At the DFT-HSE06 level, CoCu<sub>5</sub> in P4/mmm, No. 123 shows an average DOS within approximately ±0.2 eV of the Fermi level of 0.315 states/eV per atom, a DOS spin polarization near E<sub>F</sub> of -23.84 % and a largest local magnetic moment (spin contribution) of 2.313 μB.

According to DFT-PBEsol, Ba<sub>2</sub>MgSe<sub>2</sub>Cl<sub>2</sub> in I4/mmm, No. 139 has a lowest optical phonon frequency at Γ (imaginary shown as negative) of -35.44 cm⁻¹, an average high-frequency dielectric constant of 4.401, a n<sub>∞</sub> (orientational average) of 2.098 and a birefringence n<sub>∥</sub> − n<sub>⊥</sub> relative to the optic axis of -0.126.

At the DFT-r2SCAN level, tetragonal zircon BiVO<sub>4</sub> in I4<sub>1</sub>/amd, No. 141 (remark: without LO-TO splitting) shows a highest phonon wavenumber at q = 0 (without LO–TO splitting) of 877 cm⁻¹. Experiment gives it a highest zone-centre phonon of 858 cm⁻¹ (Raman).

According to DFT-r2SCAN, Al4HfTiO10 in Amm2 has a mean atomic volume of 10.6 Å³/atom.

At the DFT-HSE06 level, Lu<sub>2</sub>ZrN<sub>3</sub> in P-3m1, No. 164 shows an average DOS within approximately ±0.2 eV of the Fermi level of 0.145 states/eV per atom, a Voigt–Reuss–Hill shear modulus of 166.9 GPa, a Young's modulus (Voigt–Reuss–Hill average) of 397.5 GPa, a second-order elastic constant C<sub>11</sub> of 435.9 GPa, a second-order elastic constant C<sub>12</sub> of 103.1 GPa and a second-order elastic constant C<sub>13</sub> of 104.3 GPa.

At the non-SCC DFTB (tight binding) level, SiO<sub>2</sub> in Ibam, No. 72 (-2.4% uniaxial strain along [100]) shows a mean atomic volume of 12.6 Å³/atom. As measured, unstrained SiO2 (P3221) has a volume of 13.03 Å³/atom (diffraction).

At the DFT-PBEsol level, B<sub>4</sub>AsP<sub>3</sub> in P-43m, No. 215 shows a birefringence n<sub>∥</sub> − n<sub>⊥</sub> relative to the optic axis of 0.000.

At the DFT-HSE06 level, Ag<sub>2</sub>GaAlSe<sub>4</sub> in I-42m, No. 121 shows a calculated minimum direct band gap of 1.314 eV and a hole effective mass m<sub>h</sub>* harmonically averaged over directions of 0.340 m_e.

According to DFT-PBEsol, Ta<sub>2</sub>Nb<sub>2</sub>CN in P-3m1, No. 164 (on the lattice of Ta2Mo2CN) has an electron-phonon resistivity at 300 K of 15.6 micro-ohm cm.

At the DFT (LDA) level, NaAgTe in Cmme shows a mean atomic volume of 28.3 Å³/atom.

At the SevenNet-l3i5 (machine-learned potential) level, Sc4PdAu3Ag4 in Imm2 shows a Voigt–Reuss–Hill shear modulus of 28.37 GPa, a Young's modulus (Voigt–Reuss–Hill average) of 77.93 GPa, a highest Γ-point phonon frequency of the simulation cell of 208.9 cm⁻¹, an energy relative to the composition-weighted average of ScAuAg and ScPdAg in their I4mm forms of 0.583 meV per atom, a Hill-averaged Poisson ratio of 0.373 and a longitudinal wave speed c<sub>L</sub> in a polycrystal of 3.807 km s⁻¹.

At the DFT-r2SCAN level, orthorhombic ordered In0.2Ga0.2Al0.6P in Imm2 shows a calculated minimum direct band gap of 1.877 eV.

At the SG4 level, Cs<sub>3</sub>KGaI<sub>5</sub> in P1, No. 1 (remark: doubtful) shows a hole effective mass m<sub>h</sub>* harmonically averaged over directions of 2.216 m_e.

According to LAK, SrIrCoSi<sub>2</sub> in I-4m2, No. 119 has a calculated E<sub>gap</sub> of 0.00 eV.

According to WC, Ga<sub>2</sub>AsSb in P3m1, No. 156 (at 8 GPa) has a mean atomic volume of 23.2 Å³/atom.

At the DFT-PBEsol level, W<sub>2</sub>Ag<sub>2</sub>CuAl<sub>3</sub> in P4mm, No. 99 (remark: without LO-TO splitting) shows a highest phonon wavenumber at q = 0 (without LO–TO splitting) of 367 cm⁻¹.

At the PET-OMAD-S (machine-learned potential) level, Hf<sub>3</sub>TiC<sub>4</sub> in Pm-3m, No. 221 shows a bulk modulus B<sub>0</sub> of 235 GPa.

At the BEEF-vdW level, Hf<sub>2</sub>WPd in P4/mmm, No. 123 shows an E<sub>form</sub> of -0.35 eV per atom.

According to DFT-r2SCAN, IrSb3 in Im-3 has a mean atomic volume of 25.4 Å³/atom. When it is measured, the volume is 24.76 Å³/atom (diffraction).

At the r²SCAN+D3(BJ)-ATM level, Mg<sub>2</sub>SO in Cmmm, No. 65 (+1.8% shear strain between [010] and [100]) shows an ε(0) of 6.4.

According to HSE03, LiInTe<sub>2</sub> in P3m1, No. 156 has a calculated minimum direct band gap of 1.398 eV. As measured, LiInTe2 (chalcopyrite, I-42d) has a band gap of 1.46 eV.

According to PET-OMAD-S (machine-learned potential), Al<sub>4</sub>As<sub>3</sub>Sb in Pmm2, No. 25 has a mean atomic volume of 24.3 Å³/atom.

At the DFT-r2SCAN level, NaIrSe<sub>2</sub> in R-3m, No. 166 shows a D<sub>calc</sub> of 7.572 g/cc, an avg. NN distance r<sub>NN</sub> of 2.640 Å, a lattice constant a of 3.813 Å, a unit-cell parameter c of 19.50 Å and an average Na-site bond length (6 nearest neighbors) of 2.982 Å.

According to MACE-MPA-0 (machine-learned potential), SnGe<sub>3</sub> in P3m1, No. 156 (-2% uniaxial strain along [11-20]) has a ΔE vs. the undeformed cell of 2.648 meV per atom and a uniaxial stress (tension positive) of -1.623 GPa.

At the r²SCAN+D3(BJ) level, ZrSn3S7Se in P3m1 (+1.12% shear strain between [11-20] and [1-100]) (remark: without LO-TO splitting) shows a highest phonon wavenumber at q = 0 (without LO–TO splitting) of 357 cm⁻¹.

At the GW (G₀W₀@r²SCAN) level, CuAlSe<sub>2</sub> in P4<sub>2</sub>/m, No. 84 shows a calculated E<sub>gap</sub> of 3.52 eV. As measured, CuAlSe2 (chalcopyrite, I-42d) has a band gap of 2.67 eV (298 K).

According to DFT (LDA), CdHg<sub>3</sub>Te<sub>4</sub> in I-42m, No. 121 (at 3 GPa) has a mean atomic volume of 32.0 Å³/atom.

According to DFT-HSE06, BaLu2ZnSe5 in I4/mcm has a calculated minimum direct band gap of 1.427 eV.

According to DFT-HSE06, Ag5Zn in Pmmm has a calculated E<sub>gap</sub> of 0.00 eV.

According to DFT-r2SCAN, AgAuIn<sub>2</sub>Te<sub>4</sub> in Fmm2, No. 42 has an ε(0) of 10.4.

According to DFT-PBEsol, RuPd<sub>2</sub>NiGe<sub>2</sub> in P-4m2, No. 115 (+1.5% uniaxial strain along [001], other dimensions held) (remark: without LO-TO splitting) has a highest phonon wavenumber at q = 0 (without LO–TO splitting) of 275 cm⁻¹.

At the DFT-r2SCAN level, SrSc<sub>2</sub>S<sub>2</sub>Se<sub>2</sub> in Cccm, No. 66 shows an electron band mass of 0.88 m_e.